Task: estimate the rev-vdW-DF2 result for TiPt<sub>2</sub>Se<sub>6</sub> in No. 164 (+2.4% biaxial strain in the (0001) plane).
Answer: density of states within about 0.2 eV of the Fermi level 0.294 states/eV per atom

Q: What does LDA give for TiZrTe4 in P2/m (at 4 GPa)?
A: The volume is 25 Å³/atom.

Task: estimate the r2SCAN result for LiYFeF<sub>6</sub> in No. 9.
Answer: calculated gap between filled and empty bands at the mesh's k-points, which can be wider than the band gap (0 if under 0.1 eV) 1.26 eV

Q: What does WC give for La<sub>2</sub>NiSiO<sub>6</sub> in No. 123 (remark: not the ground state)?
A: The net moment is 0.1 μB/atom.

Task: estimate the PBE result for rhombohedral ordered Al₀.₅In₀.₅GaO₃ in R3.
Answer: density 6.004 g/cm³, mean distance to the nearest neighbour 1.951 Å, lattice constant a 5.123 Å, lattice constant c 13.77 Å and mean distance from the Al site to its 6 nearest neighbours 1.951 Å

Q: What does rVV10 give for SnCdSeTe in R3m (remark: doubtful)?
A: The density of states within about 0.2 eV of the Fermi level is 0.151 states/eV per atom.

Q: What does r2SCAN give for IrV<sub>3</sub>O<sub>8</sub> in No. 12?
A: The net moment is 0.2 μB/atom.

Q: What does PBE give for Co<sub>3</sub>Ni<sub>2</sub>Ru in No. 164?
A: The volume is 12 Å³/atom.

Task: estimate the HSE06 result for cubic perovskite CsSnBr<sub>3</sub> (+2.4% biaxial strain in the (001) plane, other dimensions held).
Answer: calculated smallest direct gap 1.262 eV

Task: estimate the rev-vdW-DF2 result for MoVTe<sub>4</sub> in No. 187.
Answer: net moment 0.1 μB/atom

Q: What does HSE06@PBE give for SnGeS2 in Pmc21?
A: The calculated smallest direct gap is 1.787 eV.

Q: What does PET-MAD-S 1.6 (machine-learned potential) give for WN in No. 186 (-3.6% biaxial strain in the (0001) plane)?
A: The volume is 11 Å³/atom.
Experiment gives unstrained WN (P-6m2) a volume of 10.23 Å³/atom (diffraction).

Q: What does PBEsol give for ScGaAl<sub>2</sub>N<sub>4</sub> in No. 111?
A: The static permittivity is 10.

Q: What does PBE give for LiLaHfTiO<sub>6</sub> in No. 216 (at 10 GPa)?
A: The volume is 12 Å³/atom.

Task: estimate the SCAN result for ordered Hf<sub>0.25</sub>Ti<sub>0.75</sub>O<sub>2</sub> in No. 21 (+0.75% uniaxial strain along [100]).
Answer: mean electron mass 0.72 m_e

Q: What does RPBE give for BaCaZr<sub>2</sub>O<sub>6</sub> in No. 44 (on the lattice of BaCaTi2O6)?
A: The mean electron mass is 0.91 m_e.

Task: estimate the LDA result for a sheet of GeSb2Se4 (remark: doubtful).
Answer: electron affinity 4.8 eV

Q: What does PET-OMat-S (machine-learned potential) give for Mn<sub>2</sub>NiAuAs<sub>2</sub> in No. 160?
A: The lowest optical phonon at the zone centre (negative if imaginary) is 46.48 cm⁻¹.

Task: estimate the MACE-MPA-0 (machine-learned potential) result for Ir<sub>3</sub>Co<sub>5</sub>Si<sub>8</sub> in No. 8.
Answer: energy of formation -0.6 eV/atom

Task: estimate the GFN1-xTB (tight binding) result for In<sub>3</sub>PAs<sub>2</sub> in No. 119.
Answer: elastic constant C44 21.50 GPa, Poisson's ratio (Hill average) 0.366, Vickers hardness (empirical estimate) 2.548 GPa, longitudinal speed of sound in a polycrystal 3.887 km/s, transverse speed of sound in a polycrystal 1.787 km/s and elastic Debye temperature 198.6 K

Q: What does GFN1-xTB (tight binding) give for rhombohedral WS<sub>2</sub> (+3.6% shear strain between [1-100] and [0001])?
A: The energy relative to the unstrained cell is 1.139 meV/atom and the shear stress is 0.628 GPa.

Task: estimate the PET-OMAD-S (machine-learned potential) result for HgTlAlTe<sub>4</sub> in No. 82.
Answer: volume 33 Å³/atom

Task: estimate the PBEsol result for Hf<sub>4</sub>WSi<sub>5</sub> in No. 166 (at 6 GPa).
Answer: lattice constant a 3.654 Å, lattice constant c 44.68 Å, density 10.01 g/cm³, mean distance to the nearest neighbour 2.568 Å, shortest distance from W to its first shell of neighbours 2.468 Å and longest distance from W to its first shell of neighbours 2.468 Å

Task: estimate the MACE-MPA-0 (machine-learned potential) result for Ga<sub>4</sub>AlBAs<sub>6</sub> in No. 8 (remark: without LO-TO splitting).
Answer: top optical phonon 427 cm-1

Q: What does PBE give for PrMnCo in No. 46 (-1.2% biaxial strain in the (001) plane)?
A: The lattice constant a is 5.275 Å, the lattice constant b is 7.258 Å, the lattice constant c is 4.933 Å, the density is 8.959 g/cm³, the mean distance to the nearest neighbour is 2.644 Å and the shortest distance from Mn to its first shell of neighbours is 2.465 Å.

Q: What does PBEsol give for RbAlPBr in No. 9 (+1.5% biaxial strain in the (100) plane)?
A: The lattice constant a is 7.533 Å, the lattice constant b is 12.21 Å, the lattice constant c is 5.991 Å, the density is 2.930 g/cm³, the mean distance to the nearest neighbour is 2.661 Å and the shortest distance from Rb to its first shell of neighbours is 3.523 Å.

Q: What does r2SCAN give for WO<sub>3</sub> in No. 129?
A: The volume is 14 Å³/atom.
When it is measured, the volume is 13.83 Å³/atom (diffraction).

Task: estimate the PBEsol result for ordered In<sub>0.5</sub>Ga<sub>0.5</sub>N in No. 115.
Answer: shear modulus (Hill average) 73.32 GPa, Young's modulus (Hill average) 190.8 GPa, elastic constant C11 282.0 GPa, elastic constant C12 62.13 GPa and elastic constant C13 132.2 GPa

Q: What does r²SCAN+rVV10 give for ordered Hf<sub>0.25</sub>Ti<sub>0.75</sub>Si in No. 26 (remark: doubtful: it includes the strain energy of another functional's geometry)?
A: The energy relative to the Pm order with 30% unlike pairs is 6.829 meV/atom.

Q: What does PET-OMAD-S+D3(BJ) (machine-learned potential) give for Rb<sub>2</sub>LuAgI<sub>6</sub> in No. 225?
A: The energy of formation is -1.4 eV/atom.

Task: estimate the PBE result for AlMoCo<sub>6</sub> in No. 123.
Answer: volume 11 Å³/atom

Q: What does PBE give for Ta<sub>3</sub>Zr<sub>2</sub>CrN<sub>6</sub> in No. 156 (remark: doubtful: it includes the strain energy of another functional's geometry)?
A: The energy of formation is -0.9 eV/atom.